Computed values

monoclinic NbTe2 [C2/m], (010) surface, 7.3 Å film
functional: r2SCAN
vacuum work function: 4.99 eV

PtPb, (10-10) film, about 11 Å thick, with Bi for the outermost Pb
functional: PBE
vacuum work function: 4.19 eV

orthorhombic WMn [Cmm2, #35], (010) surface plane, 4.2 Å film
functional: PBEsol
vacuum work function: 4.82 eV

fcc iridium [Fm-3m, #225], (110) surface plane, 8.2 Å film
functional: PBE
vacuum work function: 4.97 eV
experimental value: work function 5.42 eV (fcc, single crystal, (110) face, field emission retarding potential)

tetragonal Ga2Ta3 [P4/mbm, #127], (100) surface plane, 13.7 Å film
functional: r2SCAN
vacuum work function: 4.39 eV

tetragonal ZrCuSiAs [P4/nmm, #129], (100) surface plane, 3.6 Å film
functional: r2SCAN
vacuum work function: 4.75 eV

Nb2TaMoS4Se4, sheet
functional: PBE
vacuum work function: 5.67 eV

orthorhombic Hf2CN [Pmmn, #59], (010) surface plane, 4.5 Å film
functional: PBEsol
vacuum work function: 2.52 eV

trigonal NiZnGa2 [P-3m1, #164], (10-10) surface plane, 10.0 Å film
functional: PBEsol
vacuum work function: 4.18 eV

rhombohedral SbTiO3 [R3m, #160], (11-20) surface plane, 5.6 Å film
functional: LDA
remark: doubtful
vacuum work function: 3.46 eV

MnP-type IrSi [Pnma], (001) surface, 12.6 Å film
functional: PBEsol
vacuum work function: 4.88 eV
experimental value: IrSi (Pnma): work function 5.08 eV (photoemission in UHV)

tetragonal VCr2O6 [P42/mnm, #136], (001) surface plane, 8.6 Å film
functional: rSCAN
vacuum work function: 4.82 eV

Pd [Fm-3m], (111) surface, 9.0 Å film
functional: PBE
vacuum work function: 5.31 eV
experimental value: work function 5.67 eV ((111) face, from a review of measurements)

Pb3Si5 [R3m], (11-20) surface, 10.7 Å film
functional: LDA
vacuum work function: 4.66 eV

rock-salt ScN [Fm-3m], (001) surface, 15.8 Å film
functional: LDA
vacuum work function: 3.82 eV

monoclinic CoNiAl2 [P21, #4], (001) surface plane, 9.1 Å film
functional: PBE
vacuum work function: 4.42 eV

LuIn3 [Pm-3m], (111) surface, 7.7 Å film
functional: LDA
vacuum work function: 4.24 eV

orthorhombic ordered Zr0.5Ti0.5Si [Pmn21, #31], (010) surface plane, 13.5 Å film
functional: PBEsol
vacuum work function: 2.16 eV

cubic Mo4GaS8, (001) surface plane, 14.5 Å film
functional: r2SCAN+D3(BJ)-ATM
remark: doubtful
vacuum work function: 5.12 eV

tetragonal Al5N3As2 [I-4m2, #119], (100) surface plane, 7.1 Å film
functional: PBE
vacuum work function: 3.87 eV

trigonal vanadium disulfide [P-3m1, #164], freestanding sheet, 1 layer
functional: PBE+D3(BJ)
vacuum work function: 5.45 eV

orthorhombic PtNiSi2 [Pmn21, #31], (100) surface plane, 8.8 Å film
functional: PBE
vacuum work function: 4.88 eV

niobium subcarbide, slab cut parallel to the (10-10) plane, about 8 Å thick
functional: RPBE
vacuum work function: 3.12 eV

orthorhombic Ca3Au [Pnma, #62], (010) surface plane, 9.7 Å film
functional: r2SCAN
vacuum work function: 2.73 eV